First-principles data

With r2SCAN+U+rVV10, we obtain for FeKCl4 [No. 11] a largest atomic moment of 3.90 μB, a magnetisation of 0.00 T and a lead of parallel spins over the best other order of -15 meV per magnetic atom.
Calculations on TaCrO4 [No. 14] with r2SCAN+U yield a largest atomic moment of 2.46 μB, a magnetisation of 0.00 T and a lead of parallel spins over the best other order of -3.2 meV per magnetic atom.
With r2SCAN+U+rVV10, we obtain for ReVBr6 [No. 162] a largest atomic moment of 2.35 μB, a magnetisation of 0.00 T and a lead of parallel spins over the best other order of -158 meV per magnetic atom.
Calculations on Ga2Mn3Y3Ge [No. 189] with r²SCAN yield a largest atomic moment of 3.97 μB, a magnetisation of 0.00 T, a size of the spin polarisation at Fermi level of 0.0 % and a lead of parallel spins over the best other order of -150 meV per magnetic atom.
With r²SCAN, we obtain for Ti2Ta [P6/mmm] a largest atomic moment of 0.74 μB, a magnetisation of 0.00 T, a size of the spin polarisation at Fermi level of 0.0 % and a lead of parallel spins over the best other order of -31.9 meV per magnetic atom.
Calculations on Co4Hf5Te2 [No. 139] with r2SCAN+rVV10 (remark: the magnetic order is undecided) yield a largest atomic moment of 1.56 μB, a magnetisation of 0.26 T, a size of the spin polarisation at Fermi level of 36 % and a lead of parallel spins over the best other order of 2 meV per magnetic atom.
With r²SCAN, we obtain for VSb [No. 63] a largest atomic moment of 2.20 μB, a magnetisation of 0.00 T, a size of the spin polarisation at Fermi level of 0.0 % and a lead of parallel spins over the best other order of -189 meV per magnetic atom.
With r²SCAN, we obtain for NaMnTe2 [Pc] a largest atomic moment of 4.22 μB, a magnetisation of 0.00 T, a size of the spin polarisation at Fermi level of 0.0 % and a lead of parallel spins over the best other order of -9 meV per magnetic atom.
With r²SCAN, we obtain for CoThGe [No. 62] a largest atomic moment of 1.20 μB, a magnetisation of 0.19 T, a size of the spin polarisation at Fermi level of 19 % and a lead of parallel spins over the best other order of 8 meV per magnetic atom.
In experiments on Co2Sr3O6 (R-3c), the saturation moment per atom is 0.4091 μB (powder, in a saturating field, SQUID magnetometry). Calculations on Co2Sr3O6 [No. 44] with r2SCAN+U yield a largest atomic moment of 2.76 μB, a magnetisation of 0.00 T and a lead of parallel spins over the best other order of -225 meV per magnetic atom.
With r2SCAN+U, we obtain for VSrBaO4 [No. 9] (remark: the magnetic order is undecided) a largest atomic moment of 0.70 μB, a magnetisation of 0.00 T and a lead of parallel spins over the best other order of 0.0 meV per magnetic atom.
Calculations on Cr2Ca2Ge2C [No. 139] with r2SCAN+rVV10 yield a largest atomic moment of 2.06 μB, a magnetisation of 0.39 T, a size of the spin polarisation at Fermi level of 84 % and a lead of parallel spins over the best other order of 10 meV per magnetic atom.
Calculations on MoCoSr2O6 [No. 12] with PBE+U yield a largest atomic moment of 2.58 μB, a magnetisation of 0.00 T and a lead of parallel spins over the best other order of -1 meV per magnetic atom.
Measurements on MoVFeO7 (P-1) find an ordered moment of 4 μB (for Fe, at 4 K, by neutron diffraction). With r2SCAN+U, we obtain for MoVFeO7 [No. 173] a largest atomic moment of 3.99 μB, a magnetisation of 0.00 T and a lead of parallel spins over the best other order of -5 meV per magnetic atom.
Calculations on PtPdNi4 [No. 123] with r²SCAN yield a largest atomic moment of 0.90 μB, a magnetisation of 0.59 T, a size of the spin polarisation at Fermi level of 70 % and a lead of parallel spins over the best other order of 12 meV per magnetic atom.
With r²SCAN, we obtain for NiFeKAs2 [No. 51] a largest atomic moment of 2.96 μB, a magnetisation of 0.00 T, a size of the spin polarisation at Fermi level of 0.0 % and a lead of parallel spins over the best other order of -327 meV per magnetic atom.